DFT results

Nb3In (Pm-3n) by r²SCAN+SOC => volume 18.7 Å^3/atom; vs experiment: volume 18.64 Å³/atom (diffraction)
LaH3 (Fm-3m) by PBE => volume 10.8 Å^3/atom
orthorhombic Cu$_2$TaTi (Pmmm) by vdW-DF2 => volume 15.6 Å^3/atom
Nowotny–Juza MgLiAs by PBEsol => volume 19.4 Å^3/atom
antifluorite Na$_2$O by PET-OMAD-S (machine-learned potential) => volume 14.2 Å^3/atom; vs experiment: volume 14.25 Å³/atom (diffraction)
cubic BaF$_2$, 2.5 GPa by PBE => volume 20.1 Å^3/atom; vs experiment: BaF2 (Fm-3m) at ambient pressure: volume 19.86 Å³/atom (diffraction)
trigonal GaTaN$_2$ (P3m1) by MACE-MPA-0 (machine-learned potential) => volume 12.5 Å^3/atom
zinc-blende AlP (F-43m) by PBEsol+D3(BJ) => volume 20.0 Å^3/atom
rock-salt CaO (Fm-3m), at 5 GPa by r2SCAN => volume 13.3 Å^3/atom; vs experiment: CaO (Fm-3m) at ambient pressure: volume 13.97 Å³/atom (293 K, diffraction)
δ-AuSn (P63/mmc), +1% biaxial strain in the (11-20) plane by r2SCAN => volume 23.1 Å^3/atom; vs experiment: unstrained AuSn (P63/mmc): volume 22.35 Å³/atom (diffraction)
rhombohedral Mo$_2$NbB$_6$ (R-3m) by PET-OMAD-S (machine-learned potential) => volume 8.8 Å^3/atom
tetragonal PbCaTe$_2$ (P4/mmm) by PBEsol => volume 32.6 Å^3/atom
C15 Laves phase Pd$_2$Ba (Fd-3m) by LDA => volume 20.0 Å^3/atom
zinc-blende ZnSe (F-43m) by Stillinger-Weber (force field) => volume 22.8 Å^3/atom; vs experiment: volume 22.55 Å³/atom (diffraction)
cubic ScN, 6 GPa by LDA => volume 10.6 Å^3/atom; vs experiment: ScN (Fm-3m) at ambient pressure: volume 10.94 Å³/atom (diffraction)
KNO3 (R3m) by PBEsol => volume 15.2 Å^3/atom; vs experiment: volume 15.04 Å³/atom (123 K, diffraction)